DFT results

| Formula | Symmetry | System | experiment | Functional | Result |
|---|---|---|---|---|---|
| SC16 gallium monoarsenide | - | at 1 GPa | - | Tersoff (force field) | lowest optical phonon at the zone centre (negative if imaginary) 46.97 cm⁻¹ |
| rhombohedral In5PAs4 | R3m, No. 160 | - | - | PET-OMAD-S (machine-learned potential) | lowest optical phonon at the zone centre (negative if imaginary) 31.15 cm⁻¹ |
| GaAlN2 | P3m1 | - | Al0.5Ga0.5N (alloy, P63mc): electronic permittivity 4.4 (film, in the basal plane, infrared ellipsometry) | PBEsol | lowest optical phonon at the zone centre (negative if imaginary) 116.2 cm⁻¹; mean electronic relative permittivity 5.135; long-wavelength refractive index (mean over directions) 2.266; birefringence (extraordinary less ordinary index) 0.037 |
| ferroelectric sodium nitrite | - | uniaxial strain ∥ [001]: +1.6% | - | MACE-MPA-0+D3(BJ) (machine-learned potential) | lowest optical phonon at the zone centre (negative if imaginary) 135.0 cm⁻¹ |
| monoclinic Al4PAs2Sb | Pm, No. 6 | under biaxial strain of -0.75% in the (010) plane | - | PET-OMAD-S (machine-learned potential) | lowest optical phonon at the zone centre (negative if imaginary) 52.84 cm⁻¹ |
| rhombohedral SnGeSSe | R3m, No. 160 | - | - | PET-OMAD-S (machine-learned potential) | lowest optical phonon at the zone centre (negative if imaginary) 67.81 cm⁻¹ |
| CuAu-ordered copper indium selenide | - | under biaxial strain of -1% in the (001) plane | - | r²SCAN | lowest optical phonon at the zone centre (negative if imaginary) 39.71 cm⁻¹ |
| B1 hafnium(IV) carbide | - | uniaxial strain ∥ [001]: +1.5% | - | r²SCAN | lowest optical phonon at the zone centre (negative if imaginary) 374.3 cm⁻¹ |
| tetragonal Ta-Ni-Ga compound TaNiGa2 | I4/mmm, No. 139 | - | - | SevenNet-l3i5 (machine-learned potential) | lowest optical phonon at the zone centre (negative if imaginary) -153.5 cm⁻¹ |
| trigonal tin titanium sulfide SnTiS4 | P-3m1, No. 164 | - | - | PET-OMAD-S+D3(BJ) (machine-learned potential) | lowest optical phonon at the zone centre (negative if imaginary) 44.93 cm⁻¹ |
| molybdenum(IV) selenide | - | isolated sheet, both in-plane lattice constants changed by +3% | - | PBE | lowest optical phonon at the zone centre (negative if imaginary) 157.4 cm⁻¹ |
| trigonal GeSc4Te7 | P-3m1, No. 164 | - | - | optB88-vdW | lowest optical phonon at the zone centre (negative if imaginary) 25.68 cm⁻¹ |
| orthorhombic Ag-Ni-Cu-Al compound AgNiCu2Al4 | Pmmm, No. 47 | - | - | PET-OMat-S (machine-learned potential) | lowest optical phonon at the zone centre (negative if imaginary) 36.49 cm⁻¹ |
| trigonal magnesium zinc selenide MgZnSe2 | P3m1, No. 156 | - | - | MACE-MPA-0 (machine-learned potential) | lowest optical phonon at the zone centre (negative if imaginary) 51.84 cm⁻¹ |
| WO3 | Pm-3m | +0.5% biaxial strain in the (001) plane | - | PBE | lowest optical phonon at the zone centre (negative if imaginary) -303.7 cm⁻¹ |
| rhombohedral scandium aluminum nitride ScAlN2 | R-3m, No. 166 | - | - | PBE | lowest optical phonon at the zone centre (negative if imaginary) 159.4 cm⁻¹; mean electronic relative permittivity 8.315 |
| trigonal AgHgClBr | P3m1, No. 156 | - | - | PET-OMat-S (machine-learned potential) | lowest optical phonon at the zone centre (negative if imaginary) 10.17 cm⁻¹ |
| titanium(III) nitride | - | under biaxial strain of +1.5% in the (001) plane | - | PET-MAD-S 1.6 (machine-learned potential) | lowest optical phonon at the zone centre (negative if imaginary) 494.0 cm⁻¹ |
| Ba2YNbO6 | Fm-3m | - | - | PBEsol | lowest optical phonon at the zone centre (negative if imaginary) -103.2 cm⁻¹; mean electronic relative permittivity 4.877; long-wavelength refractive index (mean over directions) 2.208; birefringence (extraordinary less ordinary index) 0.000 |
| gamma''-iron mononitride | - | under biaxial strain of -2.4% in the (001) plane | - | PBE | lowest optical phonon at the zone centre (negative if imaginary) 634.5 cm⁻¹ |
| rhombohedral In2PSb | R3m, No. 160 | - | - | PBEsol | lowest optical phonon at the zone centre (negative if imaginary) 38.73 cm⁻¹ |
| tetragonal yttrium palladium indium germanide Y2PdInGe4 | P4/mmm, No. 123 | - | - | PBE | lowest optical phonon at the zone centre (negative if imaginary) 37.99 cm⁻¹ |
| trigonal In4Te2SeS | P3m1, No. 156 | - | - | PBE+D3(BJ) | lowest optical phonon at the zone centre (negative if imaginary) 20.09 cm⁻¹ |
| 1T-tantalum(IV) selenide | P-3m1, No. 164 | at 2 GPa | - | PBE+D3(BJ) | lowest optical phonon at the zone centre (negative if imaginary) 160.4 cm⁻¹ |
| tetragonal indium aluminum phosphide InAlP2 | P-4m2, No. 115 | - | - | PBEsol | lowest optical phonon at the zone centre (negative if imaginary) 96.49 cm⁻¹ |
| Ga2InPAs2 | I-4m2 | - | - | GFN1-xTB (tight binding) | lowest optical phonon at the zone centre (negative if imaginary) 39.24 cm⁻¹ |
| antifluorite dimagnesium stannide | - | - | - | PBE | lowest optical phonon at the zone centre (negative if imaginary) 187.4 cm⁻¹ |
| gallium monotelluride | - | isolated sheet, both in-plane lattice constants changed by +0.75% | - | PBE | lowest optical phonon at the zone centre (negative if imaginary) 43.30 cm⁻¹ |
| monoclinic Ag-In compound AgIn | C2/m, No. 12 | +3% biaxial (001) strain at constant perpendicular cell length | - | LDA | lowest optical phonon at the zone centre (negative if imaginary) 63.29 cm⁻¹ |
| tetragonal Ti-Co-Ni-Al compound TiCoNiAl | P4mm, No. 99 | - | - | PBEsol | lowest optical phonon at the zone centre (negative if imaginary) 155.2 cm⁻¹ |
| cadmium(II) telluride | - | under biaxial strain of -3% in the (001) plane | - | Stillinger-Weber (force field) | lowest optical phonon at the zone centre (negative if imaginary) 205.3 cm⁻¹ |
| CuPt-ordered InGaP2 | - | +1.5% biaxial (0001) strain at constant perpendicular cell length | - | PBE | lowest optical phonon at the zone centre (negative if imaginary) 65.52 cm⁻¹ |